{"compound": "barite-type BaO₄Se", "method": "r2SCAN", "volume [Å³ per atom]": 15.8, "observed": "volume = 15.65 Å³/atom (diffraction)"}
{"compound": "Ruddlesden–Popper Ca₃Mn₂O₇(011) surface", "space_group": "Cmc2₁", "method": "r2SCAN+U+rVV10", "remark": "from the mean of two unlike faces", "semilocal IP [eV]": 5.43, "EA (semi-local DFT) [eV]": 3.82}
{"compound": "orthorhombic CuHfLiSe₃(100) surface", "space_group": "Pnma", "method": "r2SCAN", "ionization energy [eV]": 4.44}
{"compound": "CaSnGeO5", "space_group": "C2/c", "method": "r2SCAN", "net magnetization [μB per atom]": 0.00}
{"compound": "monoclinic BiInS₂", "space_group": "P2₁/m", "method": "r2SCANh", "volume [Å³ per atom]": 26.7}
{"compound": "orthorhombic S₃SrTe", "space_group": "Pna2₁", "method": "r2SCAN+rVV10", "computed minimum direct band gap [eV]": 1.57}
{"compound": "orthorhombic Ag₄Bi₂O₅", "space_group": "Pnna", "method": "r2SCAN", "crystallographic density D_x [g/cc]": 8.48, "decomposition energy ΔE_d (compound minus competing phases) [meV/atom]": 6, "energy of cohesion [eV/atom]": 3.42}
{"compound": "tetragonal BPSi₂", "space_group": "I-42d", "method": "r2SCAN", "shear modulus μ [GPa]": 106, "modulus of elasticity [GPa]": 247}
{"compound": "cubic Nb₃Pd(210) surface", "space_group": "Pm-3n", "method": "r2SCAN", "γ_surf [J/m^2]": 2.49}
{"compound": "monoclinic CuInOS", "space_group": "C2/m", "method": "r2SCAN", "net magnetization [μB per atom]": 0.00}
{"compound": "Ag2CuPS4", "space_group": "I-4", "system": "(112) surface", "method": "r2SCAN", "γ_surf [J/m^2]": 0.37}
{"compound": "orthorhombic In₂O₆SnZn", "space_group": "Ibca", "method": "r2SCAN", "crystallographic density D_x [g/cc]": 6.84, "decomposition energy ΔE_d (compound minus competing phases) [meV/atom]": 30, "energy of cohesion [eV/atom]": 4.44}